Calculated properties

Task: estimate the PBE0@PBE result for ordered AlIn0.5Ga0.5S3 (space group No. 146).
Answer: calculated smallest direct gap 3.156 eV

Q: What does HSE06@PBE give for Ba2O6SnZr (space group No. 123)?
A: The calculated smallest direct gap is 3.969 eV.
Measurements on BaZr0.5Sn0.5O3 (alloy, Pm-3m) find a band gap of 4.2 eV (UV-vis diffuse reflectance at room temperature).

Q: What does HSE06@PBE give for SeS2 (space group C2) (at 4 GPa)?
A: The calculated smallest direct gap is 1.673 eV.

Q: What does GW (G₀W₀@PBE) give for cinnabar-type HgSe ((0001) in-plane biaxial strain of +1%)?
A: The calculated smallest direct gap is 1.175 eV.
Experimentally, unstrained HgSe (F-43m) has a band gap of 0.0 eV (zero-gap material).

Q: What does GW (G₀W₀@PBE) give for SnGe3Se4 (space group Pm)?
A: The calculated smallest direct gap is 1.129 eV.

Q: What does r²SCAN give for rhombohedral BaTiO3 (space group R3m)?
A: The calculated smallest direct gap is 3.194 eV.
When BaTiO3 (P4mm) is measured, the smallest direct gap is 3.05 eV (298 K, optical absorption).

Task: estimate the HSE06@PBE result for coesite (O2Si) ((001) in-plane biaxial strain of -4.5%).
Answer: calculated smallest direct gap 8.128 eV
Measurements on unstrained O2Si (P42/mnm) find an optical gap of 8.75 eV (single crystal, 290 K, optical absorption threshold).

Q: What does DFT-LDA give for a sheet of GaSe (-2% biaxial strain in its plane)?
A: The calculated smallest direct gap is 2.641 eV.